{"compound": "BiZr₂Sc", "space_group": "Cmcm", "system": "(010) slab, 10.4-Å-thick slab", "method": "DFT-HSE06", "density of states within about 0.2 eV of the Fermi level [states/eV per atom]": 0.919}
{"compound": "MnZnF4", "space_group": "P21/c", "system": "(010) surface, 4.8 Å film", "method": "DFT-HSE06", "remark": "not the ground state", "electron affinity [eV]": 3.6}
{"compound": "GaCoRhFe", "space_group": "F4̄3m", "system": "(110) slab, 8.2-Å-thick slab", "method": "DFT-PBEsol", "magnetic moment [μB per atom]": 1.1}
{"compound": "Nb₂TiGe₆", "space_group": "C222", "system": "(001) slab, 13.5-Å-thick slab", "method": "DFT-PBEsol", "work function [eV]": 4.2}
{"compound": "Al₂In₂N₃P", "space_group": "Pm", "system": "neutral V(In) (next to 2 N and 2 P), 32-atom supercell, -2.4% in-plane biaxial strain, (001)-oriented in the ordered crystal's frame, pure-element reservoirs", "method": "MACE-MPA-0 (machine-learned potential)", "formation energy [eV]": -0.5}
{"compound": "MAX-phase GaMo₂C", "system": "Si(Ga), on 1 of 8 sublattice sites", "method": "r2SCAN+SOC", "substitution energy [eV]": 0.0}
{"compound": "Ca₂AsH", "space_group": "Cmcm", "system": "Pb(Ca) (12-fold site), on 1 of 16 sublattice sites", "method": "r2SCAN+rVV10+SOC", "remark": "doubtful: it includes the strain energy of another functional's geometry", "substitution energy [eV]": 3.0}
{"compound": "Ga₂Ru₂La", "space_group": "I4/mmm", "system": "Au(Ru), on 1 of 10 sublattice sites", "method": "BEEF-vdW", "remark": "doubtful: it includes the strain energy of another functional's geometry", "substitution energy [eV]": -0.8}
{"compound": "HgCd₂O₃", "space_group": "Imm2", "method": "HISS+SOC", "electron effective mass [electron masses]": 0.16}
{"compound": "Zr3InC", "space_group": "Pm-3m", "system": "neutral In vacancy, 40-atom cell", "method": "DFT-r2SCAN", "mean outward shift of the defect site's first shell of neighbours [Å]": 0.021, "largest shift of a host atom [Å]": 0.031}
{"compound": "CaTl3", "space_group": "Pm-3m", "system": "neutral Tl-on-Ca antisite, 32-atom cell, Ca-rich", "method": "DFT-HSE06", "remark": "doubtful: it includes the strain energy of another functional's geometry", "formation energy [eV]": 1.7}
{"compound": "Zr8Ga4CN3", "space_group": "P-3m1", "method": "DFT (LDA)", "density of states within about 0.4 eV of the Fermi level [states/eV per atom]": 0.350}
{"compound": "Zn₂BaCs₂S₄", "space_group": "C2/m", "method": "DFT-HSE06", "formation energy [eV per atom]": -1.4}
{"compound": "RbAlO₂ (rubidium aluminate)", "space_group": "I4̄2d", "system": "(110) slab, 7.9-Å-thick slab", "method": "r2SCAN+D3(BJ)-ATM", "electron affinity [eV]": 1.4}
{"compound": "Ni₂SeTe₂", "space_group": "P1̄", "method": "DFT-r2SCAN", "formation energy [eV per atom]": -0.1}
{"compound": "PtZrGe", "space_group": "P6₃mc", "method": "DFT-PBEsol", "bulk modulus [GPa]": 156}
{"compound": "2H-CrS2", "space_group": "P63/mmc", "system": "neutral S vacancy, 24-atom cell, Cr-rich", "method": "r2SCAN+rVV10", "remark": "doubtful: the cells may be in different spin or electronic states, so their differences needn't come from the stated change", "formation energy [eV]": 0.4}
{"compound": "IrNi₂MgO₆", "space_group": "R3", "system": "neutral Ni(Ir), periodic cell with 40 atoms", "method": "DFT-r2SCAN", "remark": "doubtful", "net spin moment of the cell [μB]": 5, "largest spin moment on one atom [μB]": 1.357}
{"compound": "LiNbO3-type zinc metagermanate", "system": "P(O), on 1 of 24 sublattice sites", "method": "r2SCAN+D3(BJ)-ATM", "net spin moment of the cell [μB]": 1, "largest spin moment on one atom [μB]": 0.377}
{"compound": "AlGa₃N₃As", "space_group": "Cm", "system": "Si(Ga) (next to 4 N), dopant: Si, 16.7%", "method": "DFT-r2SCAN", "lattice constant a [Å]": 11.68, "lattice constant b [Å]": 3.145, "lattice constant c [Å]": 6.714, "mean distance from the doped site to its 4 nearest neighbours [Å]": 1.760, "change in volume per atom [%]": 1.809}
{"compound": "LaOBr", "space_group": "P4/nmm", "system": "(101) surface, 14.3 Å film", "method": "HSEsol", "computed smallest direct gap [eV]": 4.099, "measured": "bulk LaOBr (P4/nmm): band gap 5.35 eV (powder, diffuse reflectance)"}
{"compound": "VAgBaTe₃", "space_group": "P2₁/m", "system": "(100) slab, 7.8-Å-thick slab", "method": "MS1", "remark": "doubtful: it includes the strain energy of another functional's geometry", "surface energy [J/m²]": 0.4}
{"compound": "ScV2AlO6", "space_group": "R3", "system": "neutral Al vacancy, 40-atom cell", "method": "DFT-r2SCAN", "density of states within about 0.4 eV of the Fermi level [states/eV per atom]": 0.261, "spin polarisation near the Fermi level [%]": 100, "net spin moment of the cell [μB]": 13, "largest spin moment on one atom [μB]": 1.594}
{"compound": "Mg2AuGaSe4", "space_group": "I-42m", "system": "(100) surface, 5.9 Å film", "method": "PET-OMat-S (machine-learned potential)", "surface energy [J/m²]": 0.4}
{"compound": "Sc₅S₆", "space_group": "C2/m", "system": "(010) slab, 5.4-Å-thick slab", "method": "DFT-HSE06", "work function [eV]": 3.3}
{"compound": "Sc₂YS₃", "space_group": "P3̄m1", "system": "(112̄0) slab, 7.4-Å-thick slab", "method": "DFT-r2SCAN", "work function [eV]": 2.9}
{"compound": "Sn₃Se₃S", "system": "2D slab", "method": "DFT-HSE06", "electron affinity [eV]": 4.5}
{"compound": "2H-NbS2", "space_group": "P63/mmc", "system": "Mn substituting for Nb, 1 in 8", "method": "r2SCAN+rVV10", "remark": "doubtful: the cells may be in different spin or electronic states, so their differences needn't come from the stated change", "density of states within about 0.4 eV of the Fermi level [states/eV per atom]": 0.355, "spin polarisation near the Fermi level [%]": -48.71, "net spin moment of the cell [μB]": 3.127}
{"compound": "Au2Cu2Sn", "space_group": "P4/mbm", "system": "neutral Cu vacancy, 30-atom cell", "method": "DFT-r2SCAN", "mean outward shift of the defect site's first shell of neighbours [Å]": -0.130, "largest shift of a host atom [Å]": 0.209}
{"compound": "Hf3Ti3Ge2Si", "space_group": "P-62m", "system": "(10-10) surface, 12.1 Å film", "method": "DFT-PBEsol", "work function [eV]": 3.8}
{"compound": "SnGe₃Te₄", "space_group": "R3m", "method": "DFT-HSE06", "computed widest gap near the Fermi level [eV]": 0.312, "computed gap between filled and empty levels [eV]": 0.312}
{"compound": "zircon-type ScVO4", "space_group": "I41/amd", "method": "DD-r2SCANH", "computed band gap [eV]": 4.8, "measured": "optical gap 3.49 eV (77 K, lowest band of the luminescence excitation spectrum)"}